Sr2NiCuSb2 (No. 187) by HSE06 hybrid DFT => C33 77.45 GPa, C44 29.51 GPa, isotropic Poisson ratio (VRH) 0.278, longitudinal sound speed in the polycrystalline material 4.011 km s⁻¹, speed of sound (shear waves, polycrystal) 2.223 km s⁻¹, Debye temperature from elastic wave velocities 249.3 K
CaCdOS (No. 186) by HSE06 hybrid DFT => formation energy from the elements -1.78 eV atom⁻¹
RhCuTe4 (P2/m), +1.6% uniaxial strain along [100] by MS-B86bl => computed energy band gap 0.00 eV
HfTeH2 (No. 107) by r²SCANh => computed smallest direct gap 2.749 eV
C6N6O3 (P63/m), at 4 GPa by DD-r²SCANH => computed energy band gap 4.18 eV
NiAs-type barium oxide, +1.2% uniaxial strain along [1-100] by r2SCAN meta-GGA (remark: without LO-TO splitting) => highest-frequency Γ mode without LO–TO splitting 431 cm⁻¹; vs expt.: unstrained BaO (Fm-3m): highest zone-centre phonon 146 cm⁻¹ (infrared TO mode)
CsLiCdS2 (No. 156) by DFT (PBEsol) => reciprocal of the direction-averaged inverse hole effective mass 0.669 mₑ, isotropic shear modulus μ (Hill approximation) 19.47 GPa, E_VRH 49.38 GPa, C11 59.69 GPa, C12 23.03 GPa
Zn2OS (No. 122), -2.4% biaxial strain in the (100) plane by BEEF-vdW => E_strained − E_unstrained 5.900 meV/atom, half-trace of the in-plane stress tensor (compression negative) -2.462 GPa
CsAgS (P63/mmc) by PET-OMAD-S (machine-learned potential) => C44 15.73 GPa, isotropic Poisson ratio (VRH) 0.270, longitudinal sound speed in the polycrystalline material 3.368 km s⁻¹, speed of sound (shear waves, polycrystal) 1.891 km s⁻¹, Debye temperature from elastic wave velocities 206.2 K
ScZn2SbO6 (No. 146) by DFT (PBEsol) => C13 120.5 GPa, C33 253.0 GPa, C44 73.98 GPa, isotropic Poisson ratio (VRH) 0.313, longitudinal sound speed in the polycrystalline material 6.948 km s⁻¹, speed of sound (shear waves, polycrystal) 3.622 km s⁻¹
BaLaTe2 (R-3m) by DFT (PBEsol) => min. optical phonon freq. at Γ (imag. as negative) 86.32 cm⁻¹
GaAl2P3 (No. 44), +2% uniaxial strain along [100], other dimensions held by HSE06 hybrid DFT => computed energy band gap 2.21 eV
LiAl2NbO6 (No. 146) by r²SCAN+D3(BJ)-ATM => CBM effective mass 2.50 mₑ
Pt3Ru3GeSi2 (No. 189) by PET-OMAD-S (machine-learned potential) => formation energy from the elements -0.32 eV atom⁻¹
Sc3CuO (No. 221) by DFT (PBEsol) => bulk modulus 113 GPa
HfZr2PbO8 (I-42m), at 10 GPa by DFT (PBEsol) (remark: without LO-TO splitting) => highest-frequency Γ mode without LO–TO splitting 692 cm⁻¹
Ta3Pt (Pm-3n) by BEEF-vdW => volume 17.6 Å³/atom
AuGeSiP3 (No. 8) by r2SCAN meta-GGA (remark: without LO-TO splitting) => highest-frequency Γ mode without LO–TO splitting 491 cm⁻¹
Sr3CaZn2 (No. 123) by WC => N(E) within ~0.2 eV of EF 0.701 states/eV per atom
delta-Pd2Al3 (P-3m1), -1% biaxial strain in the (11-20) plane by HSE06 hybrid DFT => N(E) within ~0.2 eV of EF 0.205 states/eV per atom, E_strained − E_unstrained 2.866 meV/atom, half-trace of the in-plane stress tensor (compression negative) -2.946 GPa
Na2CdGeSeS3 (Cm) by DFT (PBEsol) => reciprocal of the direction-averaged inverse hole effective mass 0.929 mₑ, isotropic shear modulus μ (Hill approximation) 12.58 GPa, E_VRH 33.31 GPa, ω_max(Γ) of the simulation cell 374.1 cm⁻¹, excess enthalpy over a mechanical mixture of I-42m Na2CdGeSe4 and I-42m Na2CdGeS4 3.530 meV/atom, isotropic Poisson ratio (VRH) 0.323
CrHfWN3 (P3m1) by r2SCAN meta-GGA (remark: without LO-TO splitting) => highest-frequency Γ mode without LO–TO splitting 640 cm⁻¹
InGa3As4 (No. 8) by r2SCAN meta-GGA => volume 24.1 Å³/atom
Sr4SbAs (No. 123) by HSE06 hybrid DFT => bulk modulus 32 GPa
InGa4As2P3 (No. 160), on the lattice of InAl4As2P3 by MACE-MPA-0 (machine-learned potential) => min. optical phonon freq. at Γ (imag. as negative) 45.05 cm⁻¹
Au2GeTe3 (No. 36) by r²SCAN+D3(BJ) (remark: doubtful: the cells may differ in a second way, such as a distortion that only some of them made, so their differences needn't come from the stated change) => volume 29.9 Å³/atom
Ba2CaTe3 (No. 164) by DFT (PBEsol) => Debye temperature from elastic wave velocities 192.0 K
In4GaP2Sb3 (No. 160), +2% biaxial strain in the (0001) plane by r2SCAN meta-GGA => volume 30.9 Å³/atom
YIn4As5 (No. 119) by PET-OMat-S (machine-learned potential) (remark: without LO-TO splitting) => highest-frequency Γ mode without LO–TO splitting 226 cm⁻¹
ZrNb3C2N2 (No. 156) by BEEF-vdW => formation energy from the elements -0.66 eV atom⁻¹
potassium selenide (No. 43) by r2SCAN meta-GGA => average high-frequency dielectric constant 3.302, n_avg (long-wavelength limit, mean over directions) 1.817
Zr2TaRu6Sn3 (No. 65) by AM05 (remark: doubtful: it includes the strain energy of another functional's geometry) => formation energy from the elements -0.38 eV atom⁻¹